H2KRb (space group P4/mmm), O_{H} defect, doped with 12.5% oxygen by DFT (PBEsol) => unit-cell edge length a 3.402 Å, unit-cell parameter c 6.802 Å, mean dopant-site bond length (CN = 14) 3.103 Å, relative change in mean atomic volume -2.757 %
Na2NbO6Ta (space group R3) by DFT (PBE) => unit-cell edge length a 5.543 Å, unit-cell parameter c 13.84 Å
Ta3Ti (space group Fm-3m) by DFT (PBE) => unit-cell edge length a 6.601 Å
CGeNbSi (space group P3m1) by DFT (PBEsol) => unit-cell edge length a 3.666 Å, unit-cell parameter c 5.547 Å, density 5.288 g/cm^3, average nearest-neighbor distance 2.084 Å, closest atom–atom distance 1.894 Å
InScN2 (space group Cm), Ge substituting for N (site 2 of 6), 1 in 18 by DFT (PBEsol) => unit-cell edge length a 12.70 Å, unit-cell parameter b 3.547 Å, unit-cell parameter c 8.331 Å, mean dopant-site bond length (CN = 4) 2.524 Å, relative change in mean atomic volume 3.535 %
Sb2Se3 (space group Pnma), As_{Se} defect (2-fold site), 1 of 24 replaced by PBE+D3(BJ) => unit-cell edge length a 11.74 Å, unit-cell parameter b 3.974 Å, unit-cell parameter c 11.24 Å, mean dopant-site bond length (CN = 2) 2.721 Å, relative change in mean atomic volume -0.411 %
NiSiV (space group P-62m), Sb_{Si} defect (next to 6 Ni and 3 V), doped with 16.7% antimony by DFT (PBE) (remark: not the ground state) => unit-cell edge length a 6.001 Å, unit-cell parameter c 3.722 Å, mean dopant-site bond length (CN = 9) 2.564 Å, relative change in mean atomic volume 4.820 %
Hf3N4Zr (space group Imm2) by DFT-LDA => unit-cell edge length a 3.111 Å, unit-cell parameter b 10.73 Å, unit-cell parameter c 5.390 Å
KO3Pd2 (space group R-3m), Ba_{K} defect, 1 of 8 replaced by r2SCAN meta-GGA => unit-cell edge length a 6.159 Å, unit-cell parameter c 18.28 Å, mean dopant-site bond length (CN = 6) 2.692 Å, relative change in mean atomic volume 0.501 %
GeMnPd, (10-10)-oriented slab, approximately 10 Å thick by DFT (PBEsol) => unit-cell edge length a 2.995 Å, unit-cell parameter b 7.022 Å, average nearest-neighbor distance 2.536 Å, distance between the outermost atomic planes 8.360 Å
GeSi3 (space group R3m) by DFT (PBEsol) => unit-cell edge length a 3.888 Å, unit-cell parameter c 76.14 Å
F4NiPt (space group Cmmm) by DFT (PBEsol) => unit-cell edge length a 6.853 Å, unit-cell parameter b 7.101 Å, unit-cell parameter c 3.104 Å
Al4Ni (space group R-3m) by DFT (PBE) => unit-cell edge length a 2.837 Å, unit-cell parameter c 32.16 Å, density 3.703 g/cm^3, average nearest-neighbor distance 2.618 Å, closest atom–atom distance 2.476 Å
LiNaNb2O6 (space group R3) by DFT-LDA => unit-cell edge length a 5.231 Å, unit-cell parameter c 14.48 Å
MoNbSSe3 (space group P3m1) by r2SCAN+D3(BJ) => unit-cell edge length a 3.345 Å, unit-cell parameter c 25.50 Å
Cd2SSe (space group R3m) by DFT (PBEsol) => unit-cell edge length a 4.212 Å, unit-cell parameter c 20.68 Å, density 5.266 g/cm^3, average nearest-neighbor distance 2.553 Å, closest atom–atom distance 2.524 Å
CoO2Pd delafossite by DFT-LDA => unit-cell edge length a 2.785 Å, unit-cell parameter c 17.53 Å, density 8.348 g/cm^3, average nearest-neighbor distance 1.893 Å, closest atom–atom distance 1.866 Å [experimental value: a = 2.83, c = 17.73 Å (3R delafossite, 300 K)]
Co3GePt5Si7 (space group Pm), Al_{Si} defect (site 5 of 7), doped with 7.14% aluminum by r2SCAN meta-GGA => unit-cell edge length a 7.988 Å, unit-cell parameter b 3.514 Å, unit-cell parameter c 8.007 Å, mean dopant-site bond length (CN = 8) 2.577 Å, relative change in mean atomic volume 0.509 %
InN5Sc4 (space group C2/m) by DFT (PBEsol) => unit-cell edge length a 10.53 Å, unit-cell parameter b 3.192 Å, unit-cell parameter c 7.788 Å
CdHgSe2 (space group P3m1) by DFT (PBE) => unit-cell edge length a 4.411 Å, unit-cell parameter c 7.200 Å, density 6.445 g/cm^3, average nearest-neighbor distance 2.697 Å, closest atom–atom distance 2.691 Å
2H-LiNbS2, Br_{S} defect, doped with 25% bromine by DFT (PBE) => unit-cell edge length a 3.371 Å, unit-cell parameter c 13.67 Å, mean dopant-site bond length (CN = 6) 2.836 Å, relative change in mean atomic volume 5.916 %
As3Ga3InSb (space group Cm) by DFT (PBEsol) => unit-cell edge length a 13.79 Å, unit-cell parameter b 4.162 Å, unit-cell parameter c 7.213 Å, density 5.458 g/cm^3, average nearest-neighbor distance 2.498 Å, conventional-cell β 99.82 degrees
orthorhombic Cl2Zn by DFT (PBEsol) => unit-cell edge length a 6.367 Å, unit-cell parameter b 7.711 Å, unit-cell parameter c 6.083 Å, density 3.031 g/cm^3, average nearest-neighbor distance 2.263 Å, closest atom–atom distance 2.262 Å [experimental value: a = 6.443, b = 7.693, c = 6.125 Å (X-ray diffraction, on the paper's own axes), density 2.98 g/cm³ (δ, calculated from lattice parameters)]
TiSiC2 (space group P3m1) by DFT (PBEsol) => unit-cell edge length a 3.182 Å, unit-cell parameter c 15.85 Å
Si3Sn (space group P3m1) by DFT (PBE) => unit-cell edge length a 4.054 Å, unit-cell parameter c 6.728 Å
Hf3S4Se2, Br substituting for S (site 1 of 2) in a sheet, 25% Br by DFT (PBEsol) => unit-cell edge length a 3.618 Å, unit-cell parameter b 18.85 Å, distance between the outermost atomic planes 3.214 Å, mean dopant-site bond length (CN = 3) 2.781 Å, relative variation of the area per atom -0.530 %
Al3Ga2N5 (space group R-3m), Si_{Ga} defect, doped with 16.7% silicon by DFT (PBEsol) => unit-cell edge length a 2.913 Å, unit-cell parameter c 35.69 Å, mean dopant-site bond length (CN = 6) 1.967 Å, relative change in mean atomic volume 0.104 %
GeSi (space group R-3m), As_{Ge} defect, biaxially strained by -1% in the (0001) plane ({111} in cubic notation), substituted fraction 1/14 by DFT (PBEsol) => unit-cell edge length a 3.893 Å, unit-cell parameter c 19.36 Å, mean dopant-site bond length (CN = 4) 2.447 Å, relative change in mean atomic volume 0.288 %
LiScTe4 (space group P21/c), Bi_{Te} defect (next to 1 Li, 2 Sc and 1 Te), 1 of 16 replaced by DFT (PBEsol) => unit-cell edge length a 6.908 Å, unit-cell parameter b 6.985 Å, unit-cell parameter c 6.977 Å, mean dopant-site bond length (CN = 4) 2.970 Å, relative change in mean atomic volume 0.473 %
AuLiS (space group Fddd) by DFT (PBE) => unit-cell edge length a 9.014 Å, unit-cell parameter b 9.147 Å, unit-cell parameter c 11.30 Å [experimental value: a = 8.925, b = 8.969, c = 11.206 Å (153 K, diffraction, on the paper's own axes)]
BaPt5 (space group P6/mmm), Zn substituting for Pt (6-fold site), 3.33% Zn by DFT (PBE) => unit-cell edge length a 5.611 Å, unit-cell parameter c 4.340 Å, mean dopant-site bond length (CN = 6) 2.691 Å, relative change in mean atomic volume -0.127 %
W2MoGeSi5 (space group Fmm2) by DFT-LDA => unit-cell edge length a 4.533 Å, unit-cell parameter b 13.61 Å, unit-cell parameter c 7.845 Å, density 9.284 g/cm^3, average nearest-neighbor distance 2.583 Å, closest atom–atom distance 2.575 Å